Computed values

Task: estimate the r²SCAN0 result for rutile titanium dioxide (biaxial ε∥ = -1.2%, (100) plane).
Answer: calculated minimum vertical band gap 4.448 eV
In experiments on unstrained TiO2 (rutile, P42/mnm), the smallest direct gap is 3.2 eV.

Q: What does DFT-PBE give for Li2SrGeS4 [#121] (biaxial ε∥ = -1.6%, (001) plane)?
A: The calculated minimum vertical band gap is 2.057 eV.
Measurements on unstrained Li2SrGeS4 (I-42m) find a band gap of 3.75 eV (powder, optical absorption edge).

Task: estimate the WC result for hexagonal tungsten disilicide ((11-20) in-plane biaxial strain of +2%, no out-of-plane cell relaxation) (remark: doubtful: the gap is so narrow that the bands may be crossed or inverted).
Answer: calculated minimum vertical band gap 0.618 eV

Task: estimate the HSE06@PBE result for SiGe3O8 [C2] (-0.8% biaxial strain in the (010) plane).
Answer: calculated minimum vertical band gap 5.507 eV

Task: estimate the DFT-PBEsol result for BeSeO4 [I-4] (on the lattice of BeSO4).
Answer: calculated minimum vertical band gap 4.575 eV

Task: estimate the B3LYP result for ScAlN2 [#12].
Answer: calculated minimum vertical band gap 3.344 eV

Q: What does HSE06@PBE give for Ge3Si3N8 [#9] (biaxial ε∥ = -1%, (100) plane)?
A: The calculated minimum vertical band gap is 4.705 eV.

Q: What does DFT-PBEsol give for YScIn2N4 [P2/m] (+0.5% uniaxial strain along [100])?
A: The calculated minimum vertical band gap is 2.134 eV.

Q: What does PBEsol+SOC give for a free-standing 2D crystal of tungsten disulfide (under an in-plane biaxial strain of -2%) (remark: doubtful: the gap is so narrow that the bands may be crossed or inverted)?
A: The calculated minimum vertical band gap is 0.103 eV.

Q: What does mBJ give for Na2Zn2O3 [#14]?
A: The calculated minimum vertical band gap is 3.212 eV.

Task: estimate the DFT-PBE result for TaNbN2 [Imm2].
Answer: calculated minimum vertical band gap 0.674 eV

Q: What does DFT-PBEsol give for CdGa2GeN4 [I-4] (+0.75% biaxial strain in the (001) plane)?
A: The calculated minimum vertical band gap is 0.885 eV.

Task: estimate the DFT-HSE06 result for BaPbZr2O6 [#25] (uniaxial strain ε = -3.6% along [100]).
Answer: calculated minimum vertical band gap 4.995 eV

Task: estimate the HSE06@PBE result for Al6TeO12 [R-3].
Answer: calculated minimum vertical band gap 5.258 eV

Q: What does HSE06@PBE give for KNa2SbI6 [P4/m]?
A: The calculated minimum vertical band gap is 0.901 eV.

Task: estimate the DFT-HSE06 result for YPdBi [F-43m] (on the lattice of YNiBi).
Answer: calculated minimum vertical band gap 1.407 eV
When unstrained YPdBi (F-43m) is measured, the band gap is 0.1 eV (4.6 K, scanning tunnelling spectroscopy).

Task: estimate the DFT-PBEsol result for cubic cesium lead fluoride [#221] (uniaxial strain ε = -1.5% along [001]).
Answer: calculated minimum vertical band gap 2.436 eV

Task: estimate the GW (G0W0@PBE) result for lithium bifluoride [#166].
Answer: calculated minimum vertical band gap 12.45 eV

Q: What does GFN1-xTB (tight binding) give for a sheet of MoS2 (+0.5% biaxial strain in its plane)?
A: The calculated minimum vertical band gap is 1.354 eV.

Q: What does HSE06@PBE give for Ba3SrNb2O9 [#194] (at 4 GPa)?
A: The calculated minimum vertical band gap is 5.230 eV.

Q: What does r²SCAN+D3(BJ) give for zinc blende gallium antimonide [#216]?
A: The calculated minimum vertical band gap is 0.507 eV.
Experiment gives GaSb (F-43m) a band gap of 0.68 eV (300 K).

Q: What does DFT-PBEsol give for Sc3InGaN5 [I4mm] (+0.5% uniaxial strain along [001])?
A: The calculated minimum vertical band gap is 0.422 eV.

Q: What does HSEsol give for SnSi7C8 [#156] (biaxial ε∥ = +1.2%, (0001) plane)?
A: The calculated minimum vertical band gap is 3.499 eV.

Q: What does HSE06@PBE give for Ge5STe4 [#8] (biaxial ε∥ = +1.2%, (001) plane)?
A: The calculated minimum vertical band gap is 0.992 eV.